* Sn2Si3 in R3m: GGA-PBE average DOS within approximately ±0.2 eV of the Fermi level 0.134 states/eV per atom
* cubic ZrPbO3: rVV10 volume per atom 14.8 Å³ per atom; vs observed: ZrPbO3 (Pbam): volume = 14.27 Å³/atom (100 K, diffraction)
* RhRu5 in C2/m, monoclinic: PET-OMat-S (machine-learned potential) volume per atom 13.8 Å³ per atom
* Al2GaYN4 in P3m1, trigonal: B3LYP calculated lowest direct band-gap energy E_dir 3.738 eV
* CuSnO2, sheet, +2% uniaxial strain along a shortest lattice vector, other dimensions held: GGA-PBE (remark: doubtful) average DOS within approximately ±0.2 eV of the Fermi level 0.244 states/eV per atom
* ZnSiN2 in R3m: GGA-PBE ρ 4.678 g/cm³, average nearest-neighbor distance 1.790 angstrom, unit-cell edge length a 3.086 angstrom, unit cell dimension c 15.69 angstrom, avg. NN distance at the Si site (4 neighbors) 1.835 angstrom
* Sn2KCsCl6 in P4/mmm, tetragonal, on the lattice of CsRbSn2Cl6: HSE06@PBE calculated band-gap energy 1.06 eV
* NiAs-type CrTe, +2.25% shear strain between [11-20] and [0001]: GGA-PBEsol average DOS within approximately ±0.2 eV of the Fermi level 0.572 states/eV per atom, mean Fermi speed 3.717 10⁵ m/s, spin polarisation in the vicinity of the Fermi level 41.25 %, maximum local spin moment 3.667 μ_B; vs observed: unstrained CrTe (NiAs type, P63/mmc): ordered moment = 2.45 μB (for Cr)
* hexagonal LiO in P63/mmc: DFT-LDA calculated band-gap energy 2.12 eV; vs observed: optical gap = 3.0 eV (powder, 295 K, UV/Vis diffuse reflectance)
* cubic Rb2SiF6 in Fm-3m, +1% uniaxial strain along [001]: GGA-PBE (remark: without LO-TO splitting) highest phonon wavenumber at q = 0 (without LO–TO splitting) 686 1/cm; vs observed: unstrained Rb2SiF6 (Fm-3m): highest zone-centre phonon = 732 cm⁻¹ (powder, infrared absorption in Nujol mull)
* Ru2GeSi in P21, monoclinic, +1% biaxial strain in the (001) plane: HSE06@PBE (remark: doubtful: the step to a band edge, which was taken from another method's bands, may not hold here) calculated lowest direct band-gap energy E_dir 0.298 eV; vs observed: unstrained RuSi0.5Ge0.5 (alloy, P213): band gap = 0.2 eV (electrical transport)
* ZrHfN2 in P4/nmm, tetragonal: PET-MAD-S 1.6 (machine-learned potential) B0 216 GPa
* Nb2Ru2ZrN5 in Imm2, orthorhombic, at 10 GPa: GGA-PBE volume per atom 10.3 Å³ per atom
* GeSi5 in P3m1, trigonal, at 1 GPa: GGA-PBE (remark: without LO-TO splitting) highest phonon wavenumber at q = 0 (without LO–TO splitting) 499 1/cm
* NiFe3B4 in Pm, monoclinic, +2.4% biaxial strain in the (010) plane: GGA-PBE unit-cell edge length a 4.089 angstrom, lattice parameter b 2.895 angstrom, unit cell dimension c 5.544 angstrom, ρ 6.818 g/cm³, average nearest-neighbor distance 1.960 angstrom, d_min(Fe–first shell) 2.118 angstrom
* ScIn4AlN6 in Cm, +1% uniaxial strain along [100]: PET-MAD-S 1.6 (machine-learned potential) volume per atom 14.5 Å³ per atom
* AgCo in P-6m2: GGA-PBE magnetization M 0.83 Bohr magnetons per atom
* HgCdSeTe in P3m1, trigonal: MACE-MPA-0 (machine-learned potential) lowest optical phonon frequency at Γ (imaginary shown as negative) 26.01 1/cm
* NbTaO5 in I4mm, tetragonal, at 4 GPa: PET-OMAD-S (machine-learned potential) volume per atom 18.3 Å³ per atom
* LiOH in P4/nmm, tetragonal: PBE+D3(BJ) static k value 7.0
* MnTiCaSrO6 in Pmmm, orthorhombic, +0.75% biaxial strain in the (001) plane: GGA-PBEsol unit-cell edge length a 3.854 angstrom, lattice parameter b 5.401 angstrom, unit cell dimension c 5.347 angstrom, ρ 4.872 g/cm³, average nearest-neighbor distance 2.046 angstrom, d_min(Ti–first shell) 1.927 angstrom
* PdMoGe in P4/nmm, tetragonal: PET-MAD-S 1.6 (machine-learned potential) Hill-averaged shear modulus GH 25.10 GPa, aggregate Young's modulus Y (VRH) 71.71 GPa, stiffness matrix element C11 211.0 GPa, stiffness matrix element C12 187.7 GPa, stiffness matrix element C13 101.0 GPa, stiffness matrix element C33 305.3 GPa
* NbTi2HfN4 in P2/m, monoclinic: GGA-PBEsol avg. NN distance at the Hf site (6 neighbors) 2.198 angstrom
* AlCuO2 in I-42d, tetragonal: rSCAN (remark: doubtful: it includes the strain energy of another functional's geometry) heat of formation -2.15 eV/atom
* Ta3HfC4 in Pm-3m, cubic: GGA-PBE average DOS within approximately ±0.2 eV of the Fermi level 0.286 states/eV per atom, Hill-averaged shear modulus GH 223.1 GPa, aggregate Young's modulus Y (VRH) 537.4 GPa, stiffness matrix element C11 688.0 GPa, stiffness matrix element C12 110.6 GPa, stiffness matrix element C44 187.5 GPa
* Al2Mo3Ti3C4 in P-3m1, trigonal: DFT-LDA (remark: doubtful: it includes the strain energy of another functional's geometry) heat of formation -0.59 eV/atom
* SnSi2 in I-4m2, tetragonal, -0.75% biaxial strain in the (001) plane: GGA-PBEsol εzz (z normal to the (001) plane) 0.656 %
* Fe2GaAl in P4/mmm: GGA-PBE lowest optical phonon frequency at Γ (imaginary shown as negative) 203.8 1/cm
* La2BiAlO6 in P-6m2: MACE-MPA-0 (machine-learned potential) volume per atom 16.0 Å³ per atom
* Mg14SnSb in Amm2, +1.2% biaxial strain in the (001) plane: AM05 average DOS within approximately ±0.4 eV of the Fermi level 0.400 states/eV per atom
* Pt11Fe2Mn2Ge5 in R-3m, rhombohedral: GGA-PBE heat of formation -0.18 eV/atom
* TiBa2O4 in I4/mmm, tetragonal: vdW-DF calculated band-gap energy 1.79 eV